Within HSE, Pb2Sn2SeS3 [Cmmm, orthorhombic] is found to have an average volume per atom of 26 Å3/atom. IrNi3Cu2 [P-3m1] was studied in GGA-PBEsol, where its average volume per atom equals 11 Å3/atom. LiCuHgSnTe4 [I-4] was studied in GGA-PBEsol, where its average volume per atom equals 31 Å3/atom. Within MACE-MPA-0 (machine-learned potential), AlB4Sb3As2 [R3m, rhombohedral] (uniaxial strain ∥ [11-20]: +2.25%) is found to have an average volume per atom of 18 Å3/atom. SrPtSn2Ge [I4mm, tetragonal] was studied in PET-OMat-S (machine-learned potential), where its average volume per atom equals 25 Å3/atom. Within r²SCAN, Nb3Sb [Pm-3n, cubic] (uniaxial strain ∥ [001]: +1%) is found to have an average volume per atom of 18 Å3/atom. In experiments on unstrained Nb3Sb (Pm-3n), the volume is 18.24 Å³/atom (diffraction). Within r²SCAN, ZrRuSi [P-62m, hexagonal] (uniaxial strain ∥ [11-20]: +4.5%) is found to have an average volume per atom of 16 Å3/atom. In the lab, unstrained ZrRuSi (P-62m) shows a volume of 15.78 Å³/atom (diffraction). Ag3Sb2 [Ibam, orthorhombic] was studied in GGA-PBEsol, where its average volume per atom equals 21 Å3/atom.